Calculated properties

Q: What does evGW0@r²SCAN give for Cs2AlInC4O12 in P-1?
A: The calculated VBM–CBM gap is 7.30 eV.

Q: What does DD-r²SCANH give for monoclinic ScNaV2O7 in C2?
A: The calculated VBM–CBM gap is 5.76 eV.

Task: estimate the r²SCAN+D3(BJ) result for monoclinic VSnPtSe6 in Cm (ferromagnetic configuration).
Answer: calculated VBM–CBM gap 0.00 eV

Q: What does PBEsol give for tetragonal Sc3Ni2Ag in P4/mmm?
A: The calculated VBM–CBM gap is 0.00 eV.

Q: What does HSE06 give for rhombohedral BaLa2Ir in R-3m (biaxial ε∥ = -1%, (0001) plane)?
A: The calculated VBM–CBM gap is 0.00 eV.

Task: estimate the LDA result for CuPdAgIn in Pmm2.
Answer: calculated VBM–CBM gap 0.00 eV

Task: estimate the SG4 result for tetragonal Ta3NbMo2 in I4/mmm (biaxial ε∥ = -0.5%, (001) plane).
Answer: calculated VBM–CBM gap 0.00 eV

Task: estimate the HSE06+D3 result for orthorhombic selenium dioxide in P2_12_12_1.
Answer: calculated VBM–CBM gap 4.79 eV

Task: estimate the HSE06 result for WC-type niobium nitride (sheared by +0.75% between the [1-100] and [0001] axes).
Answer: calculated VBM–CBM gap 0.00 eV
In experiments on unstrained NbN (Fm-3m), the band gap is 0 eV (a metal, no gap).

Task: estimate the LC-ωPBE result for orthorhombic Cs2PbF2Br2Cl2 in Fmmm.
Answer: calculated VBM–CBM gap 7.77 eV

Q: What does PBEsol give for orthorhombic Ti2W3O12 in Pbcn (with the lattice vectors of In2W3O12)?
A: The calculated VBM–CBM gap is 0.00 eV.

Task: estimate the HSE06 result for orthorhombic Hf2CoPd3Ge3 in Amm2.
Answer: calculated VBM–CBM gap 0.00 eV

Task: estimate the B1WC result for cubic Rb3CrH6 in Fm-3m.
Answer: calculated VBM–CBM gap 4.07 eV

Q: What does HSE06@PBE give for hexagonal NaCdCO3F in P-6m2?
A: The calculated VBM–CBM gap is 4.01 eV.

Task: estimate the rev-vdW-DF2 result for Nb2VNi in Ama2 (+1.6% uniaxial strain along [010]).
Answer: calculated VBM–CBM gap 0.00 eV

Task: estimate the HSE06 result for trigonal Mg3HgZn4Se8 in P3m1.
Answer: calculated VBM–CBM gap 1.54 eV